Crystal; Symmetry; Case; Theory; Remark; Highest zone-center phonon frequency [cm-1]; lab value
cubic GeN2; No. 205; at the lattice parameters of SiN2; PET-OMAD-S (machine-learned potential); without LO-TO splitting; 1170; -
Ba3Mg2As4; C2/m; at 1.5 GPa; PBEsol; without LO-TO splitting; 274; -
Li6ZrSn; Amm2; -; PET-OMat-S (machine-learned potential); without LO-TO splitting; 364; -
RuRh2Zn; I-4m2; -; SevenNet-0 (machine-learned potential); without LO-TO splitting; 203; -
rhombohedral ordered Cs0.8K0.2H; No. 166; -; r2SCAN; without LO-TO splitting; 734; -
MgAuAl4; C2/m; -; EAM (force field); without LO-TO splitting; 319; -
WPtAg; P4/nmm; -; r2SCAN; without LO-TO splitting; 219; -
4Hb-TaS2; P63/mmc; +1% biaxial strain in the (0001) plane; rVV10; without LO-TO splitting; 375; unstrained TaS2 (2H, P63/mmc): highest zone-centre phonon = 400 cm⁻¹ (Raman spectroscopy)
wurtzite GaAs; -; +6.75% shear, axes [0001] and [11-20]; GFN1-xTB (tight binding); without LO-TO splitting; 218; GaAs (P63mc): highest zone-centre phonon = 267 cm⁻¹ (nanostructure, Raman scattering at room temperature)
tetragonal Zr2Cd3; No. 129; at the lattice parameters of Zr2Au3; PBEsol; without LO-TO splitting; 209; -
rhombohedral HgGa4P4Te; No. 160; -; PBEsol; without LO-TO splitting; 360; -
rhombohedral Sc3GaAlN5; No. 160; +3% axial strain along [0001] at fixed cross-section; PBEsol; without LO-TO splitting; 722; -
KPtO6I; P312; +1.5% biaxial strain in the (11-20) plane; PBEsol; without LO-TO splitting; 642; -
rhombohedral MgIn2HfO6; No. 146; uniaxially strained by -3% along [11-20]; SevenNet-l3i5 (machine-learned potential); without LO-TO splitting; 646; -
cubic HfSi; No. 225; -; r2SCAN; without LO-TO splitting; 342; -
211 MAX phase V2AlC; -; -; r2SCAN; without LO-TO splitting; 701; -
AgBiF4; I41/amd; +0.8% biaxial strain in the (001) plane; r2SCAN; without LO-TO splitting; 417; -
B3 MgTe; -; -; optB88-vdW; without LO-TO splitting; 233; MgTe (phase not stated): zone-centre TO phonon = 235 cm⁻¹ (300 K, Raman spectroscopy)
cubic HfRhIrSn; No. 216; -; r2SCAN; without LO-TO splitting; 162; -
tetragonal MgScCu; No. 107; -; r2SCAN; without LO-TO splitting; 258; -
monoclinic Li2TeIBr5; No. 8; uniaxially strained by -1% along [100]; HSE06+D3; without LO-TO splitting; 266; -
hexagonal WTaTiC3; No. 174; -; rev-vdW-DF2; without LO-TO splitting; 669; -
rhombohedral AlB6N4P3; No. 160; +3% biaxial strain parallel to (0001); r2SCAN; without LO-TO splitting; 1160; -
tetragonal ordered Sn0.5Ge0.5O; No. 99; -1.5% biaxial strain parallel to (001); r²SCAN+rVV10; without LO-TO splitting; 527; -